Computed values

At the PET-OMat-S (machine-learned potential) level, In3AlN2AsP [P1] shows an enthalpy of formation of -0.08 eV atom⁻¹. At the PBEsol level, the (11-20) face of trigonal Fe2Co2PtNi [P-3m1] (8.1 Å thick) shows a surface formation energy of 2.39 J m-2. According to rVV10, a neutral Se-on-P antisite in AlPSe3 [C2/m] (30-atom cell, from the pure elements) has a formation energy E_f of 0.74 eV. Measurements on Cr3PdN (Pm-3m) find a = 3.889 Å (experimental column of Table 9.1). At the PBEsol level, cubic Cr3PdN [Pm-3m] (remark: not the ground state; doubtful) shows an a-axis length of 3.786 Å. At the r2SCAN+rVV10 level, MoSnS4 [Pmmn] shows an enthalpy of formation of -0.47 eV atom⁻¹. According to PBEsol, a substitutional Cd impurity at the Cu site (4-fold site) in paramelaconite (Cu4O3) (1 out of 16) (remark: doubtful) has a substitution energy E_sub of -0.46 eV. According to optB88-vdW, a neutral Ru-on-Ir antisite defect in cubic MgRuIrGe [F-43m] (periodic cell with 32 atoms) has an electronic DOS in a window of about ±0.4 eV centered on the Fermi energy of 0.524 states/eV per atom. According to r2SCAN, the (10-10) face of trigonal KFeMo2O8 [P-3m1] (4.9 Å thick) has a net magnetic moment μ of 0.42 μB/atom. At the PBEsol level, the (101) face of tetragonal Nb5CrMn4 [P4/mmm] (11.9 Å thick) shows an electronic DOS in a window of about ±0.2 eV centered on the Fermi energy of 0.761 states/eV per atom, a spin polarization near E_F of 0.34 % and a largest local spin magnetic moment μ_spin of 3.587 μ_B. At the r2SCAN+SOC level, Zr3Nb5C4N4 [P1] shows an electronic DOS in a window of about ±0.4 eV centered on the Fermi energy of 0.304 states/eV per atom. At the PBEsol level, the (001) face of monoclinic KAuI4 [P2_1/c] (20.3 Å thick) shows a surface formation energy of 0.11 J m-2. According to PBEsol, tetragonal Ta3IrRh2 [P4/mmm] has an electronic DOS in a window of about ±0.2 eV centered on the Fermi energy of 0.763 states/eV per atom, a Hill shear modulus of 103.1 GPa, a Young's modulus (Voigt–Reuss–Hill average) of 274.7 GPa, an elastic constant C11 of 450.5 GPa, an elastic constant C12 of 154.3 GPa and an elastic constant C13 of 197.2 GPa. According to HSE06, Bi substituting for Mn in InMnF3 [P-1] (1 in 6) (remark: not the ground state) has a calculated largest energy gap near the Fermi level of 0.539 eV and a largest local spin magnetic moment μ_spin of 4.422 μ_B. According to r2SCAN+SOC, Mg substituting for Pt in A15 Nb3Pt [Pm-3n] (1 in 8) has a substitution energy E_sub of 2.45 eV. At the r2SCAN level, Pt substituting for Ru in SrRuIrSi2 [I-4m2] (1 in 5) shows an electronic DOS in a window of about ±0.4 eV centered on the Fermi energy of 0.327 states/eV per atom. At the PBEsol level, the (11-20) face of rhombohedral Co2Cu3Al2 [R3m] (5.2 Å thick) shows a surface formation energy of 1.70 J m-2. According to r2SCAN, monoclinic Sc3SeS2 [C2/m] has a V/N of 18.7 Å^3/atom. At the LDA level, a substitutional Br impurity at the Te site in orthorhombic NaLiTe [Pnma] (1 out of 8) (remark: doubtful) shows a total spin moment per cell of 0.001 μ_B and a largest local spin magnetic moment μ_spin of 0.000 μ_B. According to LDA, orthorhombic K2Pd2CoS4 [Fmmm] (remark: doubtful: it includes the strain energy of another functional's geometry) has an enthalpy of formation of -0.83 eV atom⁻¹. According to PET-OMat-S (machine-learned potential), orthorhombic HfZrS [Imm2] has an enthalpy of formation of -1.05 eV atom⁻¹. According to AM05, W2Ir5Pt [Amm2] has an electronic DOS in a window of about ±0.4 eV centered on the Fermi energy of 0.676 states/eV per atom. At the r2SCAN level, tetragonal ZrNi2Ge3 [I4/mmm] shows an a-axis length of 3.919 Å, a unit cell dimension c of 23.88 Å, a density of 7.725 g/cc, an avg. NN distance r_NN of 2.399 Å and a shortest interatomic distance d_min of 2.267 Å. According to HSE06, the (11-20) face of rhombohedral MgHg2ZnS4 [R3m] (6.0 Å thick) has a CBM depth below vacuum of 3.79 eV. At the GW (G0W0 from r2SCAN) level, triclinic MgBi4O8 [P1] (remark: doubtful) shows a calculated largest energy gap near the Fermi level of 1.707 eV.